Compound	Space group	Method	Result	measured
stannite Cu2ZnSiS4	I-42m	the RPA on the volume (on PBEsol's orbitals)	equilibrium volume V_0 within the random phase approximation (RPA) 18.04 Å3/atom	Cu2ZnSiS4 (Pmn21): volume 18.26 Å³/atom (296 K, diffraction)
NbTcB2	Amm2	DFT-r2SCAN	ρ_calc 8.36 g/cm3; E_compound − E_competing phases 51 meV/atom; cohesive energy of the solid 6.86 eV/atom; density of states at the Fermi level 0.45 per eV per atom	-
MnO₇V₂	P6₃/m, No. 176	r2SCAN+U, Reuss's bound at 300 K	Reuss-averaged bulk modulus at 300 K from r2SCAN with a Hubbard U correction 32 GPa	-
BaBi₂	P2₁/m, No. 11	DFT-r2SCAN	total magnetic moment per atom 0.0 μB/atom	-
AgBr₄Li	C2/c, No. 15	rev-vdW-DF2	computed direct band gap 0.32 eV	-
CdVO3	Pnma	DFT-r2SCAN	shear elastic modulus 34 GPa; E-modulus 92 GPa	-
Li₅Mg₂N₆Tm₃	P-3m1, No. 164	DFT-r2SCAN	ρ_calc 6.46 g/cm3; E_compound − E_competing phases 52 meV/atom	-
BNb₂Sb₃Ti₃	P6₃/mcm, No. 193	DFT-r2SCAN	ρ_calc 7.52 g/cm3; cohesive energy of the solid 5.02 eV/atom; density of states at the Fermi level 0.74 per eV per atom	-